LaGe₂TaO₆ (P4/mmm) | DFT-LDA | density of states within about 0.2 eV of the Fermi energy 0.305 states/eV per atom
NaInO2 (R-3m), -1% uniaxial strain along [11-20] | MACE-MPA-0 (machine-learned potential) | cell volume per atom 12.9 A^3/atom
FeHI (P6₃/mmc) | DFT (PBEsol) (remark: not the ground state) | E_f 0.21 eV per atom
Al₄P₂AsSb (P4̄2m) | r2SCAN meta-GGA | calculated electronic band gap 0.89 eV
ordered Ga₀.₈Al₀.₂As (Imm2), +0.75% uniaxial deformation along [010] | r2SCAN meta-GGA | cell volume per atom 22.9 A^3/atom
HP3-silicon disulfide | DFT-LDA (remark: without LO-TO splitting) | highest Γ-point phonon frequency 545 1/cm; vs lab value: SiS2 (bulk chain structure of edge-sharing tetrahedra, Ibam): highest zone-centre phonon = 630 cm⁻¹ (Raman)
Hf2SnSiO8 (I-4m2) | PET-OMAD-S (machine-learned potential) | cell volume per atom 11.8 A^3/atom
BST50 (Cm), -2% equibiaxial strain in (001) | DFT (PBEsol) (remark: doubtful) | first-shell Sr bond distance (max.) 2.850 Å
SnSi₇C₄Ge₄ (P3m1), pressurized to 10 GPa | DFT (PBEsol) (remark: doubtful: the cells may differ in a second way, such as a distortion that only some of them made, so their differences needn't come from the stated change) | cell volume per atom 13.9 A^3/atom
TaMoSe₄ (Pm) | rev-vdW-DF2 | cell volume per atom 21.0 A^3/atom
wurtzite boron nitride, -0.75% equibiaxial strain in (0001) | DFT (PBEsol) (remark: without LO-TO splitting) | highest Γ-point phonon frequency 1129 1/cm; vs lab value: unstrained BN (hexagonal, AA' stacking, P63/mmc): highest zone-centre phonon = 1367 cm⁻¹ (infrared spectroscopy)
BaRhAgIn₂ (I4mm) | DFT (PBE) (remark: doubtful: it includes the strain energy of another functional's geometry) | E_f -0.30 eV per atom